Computed values

TaNb2N3 (P-62c) | OFR2 | N(E) within ~0.4 eV of EF: 0.157 states/eV per atom | formation energy referenced to the P6̄2m phases of TaN and NbN: -3.600 meV atom⁻¹
NbAl (Cmcm) | r2SCAN | resistivity ρ at 300 K: 20.6 micro-ohm cm
GeSiC2 (P-6m2), +1.5% uniaxial strain along [1-100], other dimensions held | PET-OMAD-S+D3(BJ) (machine-learned potential) | energy relative to the unstrained structure: 4.534 meV atom⁻¹ | tension-positive uniaxial stress: 6.935 GPa
monoclinic SrO₄ (C2/c, #15) | PBEsol | E_form: -1.12 eV/atom
triclinic V₂Mg₂O₇ | MACE-MPA-0 (machine-learned potential) | volume per atom: 12.8 Å^3/atom [expt.: volume 12.13 Å³/atom (diffraction)]
orthorhombic AlGa₃PAs₃ (Amm2, #38), +1.5% (001) biaxial strain | GFN1-xTB (tight binding) | volume per atom: 23.3 Å^3/atom
tetragonal BeTe (P4₂/mnm, #136), under 4 GPa | PBEsol (remark: without LO-TO splitting) | highest-frequency Γ mode without LO–TO splitting: 551 cm⁻¹ [expt.: BeTe (F-43m): highest zone-centre phonon 461 cm⁻¹ (film, Raman scattering)]
rhombohedral Sr₂KO₆I (R3̄, #148) | LDA | elastic stiffness constant C44: 11.74 GPa